First-principles data

O8 P1 Sr3 V1 (space group R3m) | PBEsol (remark: without LO-TO splitting) | highest optical phonon frequency at Γ: 1010 cm-1
Zn8SeTe7 (space group P3m1), -3% biaxial strain in the (10-10) plane | Stillinger-Weber (force field) (remark: without LO-TO splitting) | highest optical phonon frequency at Γ: 311 cm-1
Ni2 Pd1 S4 (space group Cmmm), under 3 GPa | HSE06 (remark: without LO-TO splitting) | highest optical phonon frequency at Γ: 360 cm-1
Zr3C2 (space group C2/m) | PBEsol (remark: without LO-TO splitting) | highest optical phonon frequency at Γ: 604 cm-1
Ge2 Pb1 Si2 (space group Imm2) | r2SCAN (remark: without LO-TO splitting) | highest optical phonon frequency at Γ: 435 cm-1
B8 barium monoxide, +2.4% uniaxial deformation along [1-100] | PBEsol+D3(BJ)+SOC (remark: without LO-TO splitting) | highest optical phonon frequency at Γ: 438 cm-1 [expt.: unstrained BaO (Fm-3m): highest zone-centre phonon 146 cm⁻¹ (infrared TO mode)]
Fe1 Mg1 Pt2 (space group P4/mmm), +0.5% isotropic strain within the (001) plane | PBEsol (remark: without LO-TO splitting) | highest optical phonon frequency at Γ: 306 cm-1
Cu1 V1 (space group P4/mmm) | PBEsol (remark: without LO-TO splitting) | highest optical phonon frequency at Γ: 288 cm-1